Computed values

hybrid DFT (HSE06) gives RbTaH₂Cl₈ in P1̄, triclinic a theoretical lowest direct bandgap of 4.11 eV, a bandgap calculated with spin–orbit coupling (SOC) of 3.97 eV and a theoretical lowest direct bandgap including spin-orbit interaction of 4.04 eV. r2SCAN+rVV10 gives RuMo2Te4 in P-1 a splitting of the top two valence bands of 0.05 eV. DFT (r2SCAN) gives CaPdPtAl₂ in P4/nmm, tetragonal an ε2 at 0.5 eV excluding the intraband (Drude) term of 105, an ε2 at 0.75 eV excluding the intraband (Drude) term of 74, an ε2 at 1 eV excluding the intraband (Drude) term of 37, an ε2 at 1.25 eV excluding the intraband (Drude) term of 28, an ε2 at 1.5 eV excluding the intraband (Drude) term of 18 and an ε2 at 2 eV excluding the intraband (Drude) term of 11. r2SCAN+U gives Sr₂YMnO₅ in Cmc2₁, orthorhombic a mean atomic spin moment of manganese including its induced spin density of 4 μ_B. DFT (r2SCAN) gives RuV₃S₆ in P1̄, triclinic a formation energy from the elements of -1.0 eV/atom. r2SCAN+rVV10 gives ReBrCl₃ in C2/m, monoclinic a largest spin magnetic moment in an atom-centered sphere of 0.99 μ_B. DFT (r2SCAN) gives recoil-free γ-ray resonance absorption by antimony-121 in Ca₂Pd₅Sb₂ in P4/mmm, tetragonal a δIS (Sb, rel. to InSb) of 1.60 mm/s, a Sb quadrupole interaction eQV_zz of -8.56 mm/s, a Vzz at the Sb nucleus of 19.5 ×10²¹ V/m² and an asymmetry parameter of the electric field gradient at Sb of 0.00. DFT (r2SCAN) predicts that Gd₄O₄(BO₃)Cl in P2₁/c, monoclinic has an electron effective mass of 15.00 m_0. r2SCAN+U gives Ac₂CoRhO₆ in P2₁/c, monoclinic a DOS at the Fermi level (SOC included) of 0.19 per eV per atom. hybrid DFT (HSE06) predicts that SnI4 in P-43m has a theoretical lowest direct bandgap of 1.69 eV, a bandgap calculated with spin–orbit coupling (SOC) of 1.37 eV and a theoretical lowest direct bandgap including spin-orbit interaction of 1.37 eV. Experiment gives SnI4 (Pa-3) an optical gap of 2.6 eV (film, UV-vis absorption). DFT (r2SCAN) gives Th₃AuC in Cmcm, orthorhombic a V/N of 25 Å³ per atom. DFT (r2SCAN) gives BaCa₂Mg in I4/mmm, tetragonal a shortest Ca–Mg distance of 3.56 Å, a shortest Ba–Mg distance of 3.60 Å and a shortest Ba–Ca distance of 4.11 Å. r2SCAN+rVV10 predicts that La5GeSe4 in I4/m has an electronic density of states at the Fermi level N(EF) of 0.46 per eV per atom. DFT (r2SCAN) gives Ni2Cu2Zn7 in Imm2 an electronic density of states at the Fermi level N(EF) of 0.30 per eV per atom. r2SCAN+rVV10 gives C₈H₁₇ClF₂N₃O₂P in P1̄, triclinic a C 2p orbital occupancy per atom of 2.8, a normalized first moment of the occupied C 2p projected density of states about the VBM of -4.34 eV, a H 1s orbital occupancy per atom of 0.7, a normalized first moment of the occupied H 1s projected density of states about the VBM of -4.90 eV, a P 3p orbital occupancy per atom of 1.4 and a normalized first moment of the occupied P 3p projected density of states about the VBM of -5.75 eV. DFT (r2SCAN) predicts that KSrPO4 in Pnma has an average Bader charge of K of 0.85 e, an average Bader charge of Sr of 1.68 e, an average Bader charge of P of 3.85 e and an average Bader charge of O of -1.60 e.